{"formula": "Cd2Hg2SeTe3", "sg": "P3m1", "xc": "PET-OMat-S (machine-learned potential)", "average volume per atom [Å3/atom]": 35}
{"formula": "Ge2BiSb3Te8", "sg": "Cm", "xc": "rev-vdW-DF2", "average volume per atom [Å3/atom]": 32}
{"formula": "AlInScBP4", "sg": "Cm", "xc": "r²SCAN", "average volume per atom [Å3/atom]": 19}
{"formula": "Mo2WNbGe4Si4", "sg": "P1", "xc": "AM05", "average volume per atom [Å3/atom]": 14}
{"formula": "Ni3Co3Pd2Fe", "sg": "P31m", "xc": "PET-OMat-S (machine-learned potential)", "average volume per atom [Å3/atom]": 12}
{"formula": "Al4InScN6", "sg": "Cm", "xc": "DFT-LDA", "average volume per atom [Å3/atom]": 12}
{"formula": "Al6ZnAgHf4", "sg": "C2/m", "xc": "GGA-PBE", "average volume per atom [Å3/atom]": 17}
{"formula": "thortveitite-type V2Cd2O7", "xc": "r²SCAN", "average volume per atom [Å3/atom]": 14, "experimental value": "V2Cd2O7 (P-1): volume 12.79 Å³/atom (296 K, diffraction)"}
{"formula": "Co9Rh2Ir", "sg": "P-62m", "xc": "PET-OMat-S (machine-learned potential)", "average volume per atom [Å3/atom]": 12}
{"formula": "SnMn3", "sg": "P63/mmc", "xc": "GGA-PBEsol", "average volume per atom [Å3/atom]": 13}
{"formula": "Mg6SeSTe4", "sg": "Cm", "xc": "GGA-PBEsol", "average volume per atom [Å3/atom]": 23}
{"formula": "B1 LuN", "xc": "PBE+D3(BJ)", "average volume per atom [Å3/atom]": 13, "experimental value": "volume 13.53 Å³/atom (diffraction)"}